- omega-Zr (0001) [#191], 14.5 Å film: DFT (LDA) theoretical electronic band gap 0.0 eV [measured: bulk Zr (ω, P6/mmm): band gap = 0 eV (a metal, no gap)]
- InSb3Te6 [#6], atomically thin sheet, 1 layer: PBE+D3(BJ) theoretical electronic band gap 0.3 eV
- tetragonal HfO2: HSE06@PBE theoretical electronic band gap 6.4 eV [measured: HfO2 (monoclinic, P21/c): band gap = 5.7 eV]
- GeSiO4 [Cmmm], (100) surface, 9.1 Å film: DFT (PBEsol) theoretical electronic band gap 2.5 eV
- ordered Cs0.5K0.5Br (11-20) [#166], 5.0 Å film: DFT (PBE) theoretical electronic band gap 4.1 eV
- Cd8Zn4Se5S3Te4 [#1]: HSE06@PBE theoretical electronic band gap 1.5 eV
- chalcopyrite CuBS2: hybrid DFT (HSE06) theoretical electronic band gap 2.8 eV [measured: optical gap = 3.61 eV (at an unstated temperature, by diffuse reflectance, on a powder)]
- MoTiC2 (11-20) [#187], 5.4 Å film: RPBE theoretical electronic band gap 0.0 eV
- BiSb3S3Te3 [#8], atomically thin sheet, 2 layers: HSE06@PBE (remark: doubtful: the step to a band edge, which was taken from another method's bands, may not hold here) theoretical electronic band gap 0.6 eV
- Ga2AlAs3 (0 1 0) [#44], 12.1 Å film: PBE+D3 theoretical electronic band gap 0.9 eV
- NbMoWS6 [P1], sheet, 1 layer: DFT (PBEsol) theoretical electronic band gap 0.0 eV
- Al4B4N4AsP3 [#187]: PBE+D3(BJ) (remark: doubtful: the gap is so narrow that the bands may be crossed or inverted) theoretical electronic band gap 0.1 eV
- InAlN2 [I-42d], (110) surface, 10.0 Å film: DFT (r2SCAN) theoretical electronic band gap 1.4 eV [measured: Al0.5In0.5N (alloy, wurtzite, P63mc): optical gap = 2.56 eV (film, sputtered on sapphire, degenerate n-type 10^20-10^21 cm-3, Burstein-Moss shifted)]
- rock-salt CaTe (1 1 0) [#225], 15.6 Å film: DFT (LDA) theoretical electronic band gap 1.3 eV [measured: bulk CaTe (Fm-3m): optical gap = 4.1 eV]
- BaNCSCl [#11]: DFT (r2SCAN) theoretical electronic band gap 4.4 eV
- AlBN2 (11-20) [#160], 4.3 Å film: DFT (PBEsol) theoretical electronic band gap 1.0 eV
- KBa [Pm-3m]: optB88-vdW theoretical electronic band gap 0.0 eV
- orthorhombic MgGeN2 [#33]: HSE06@PBE theoretical electronic band gap 3.9 eV [measured: MgGeN2 (Pna21): band gap = 4.28 eV (film, optical transmittance)]
- TiGeSi (1 0 0) [#15], 4.2 Å film: DFT (PBE) theoretical electronic band gap 0.0 eV
- anatase-type ZrO2: DFT (PBE) theoretical electronic band gap 3.9 eV [measured: ZrO2 (phase not stated): band gap = 5.8 eV]
- Sb2Se2Te [#166], atomically thin sheet, 1 layer: r2SCAN+D3(BJ) theoretical electronic band gap 1.1 eV
- WZ GaAs: DFT (PBEsol) (remark: doubtful: the gap is so narrow that the bands may be crossed or inverted) theoretical electronic band gap 0.0 eV [measured: GaAs (cubic, F-43m): band gap = 1.42 eV (direct)]
- Si (1 1 1), 15.8 Å film, hydrogen-capped: DFT (LDA) theoretical electronic band gap 0.8 eV [measured: bulk Si (diamond cubic, Fd-3m): band gap = 1.12 eV (300 K, absorptance spectroscopy with Tauc analysis)]
- RuO2 [#136]: optB88-vdW theoretical electronic band gap 0.0 eV [measured: band gap = 0 eV (rutile, metallic, no gap)]
- epsilon-FeSi: HSEsol theoretical electronic band gap 1.4 eV [measured: band gap = 0.06 eV (cubic, single crystal, electrical resistivity)]
- ThS (1 1 0) [#225], 4.0 Å film: DFT (LDA) theoretical electronic band gap 0.0 eV [measured: bulk ThS (Fm-3m): band gap = 0 eV (a metal, no gap)]
- AuTl2 (1 0 1) [#140], 4.4 Å film: DFT (PBEsol) theoretical electronic band gap 0.0 eV [measured: bulk AuTl2 (CuAl2 type (C16), metastable, I4/mcm): band gap = 0 eV (a metal, no gap)]
- Ru2Rh (0 0 1) [#12], 12.3 Å film: DFT (PBEsol) theoretical electronic band gap 0.0 eV
- NaCl-type ScBi (0 0 1), 8.9 Å film: DFT (PBEsol) theoretical electronic band gap 0.0 eV
- zinc-blende Si0.5Ge0.5: hybrid DFT (HSE06) theoretical electronic band gap 1.1 eV [measured: Si0.5Ge0.5 (alloy, amorphous): optical gap = 1.45 eV (film, hydrogenated a-Si,Ge:H, about 50 at.% Ge, glow discharge, Tauc plot)]
- AlIn3P2As2 [#6]: DFT (PBEsol) theoretical electronic band gap 0.5 eV
- YNbO4 (0 0 1) [#13], 10.5 Å film: HSE06@PBE theoretical electronic band gap 5.6 eV [measured: bulk YNbO4 (monoclinic fergusonite, C2/c): band gap = 4.55 eV (powder, UV-vis diffuse reflectance)]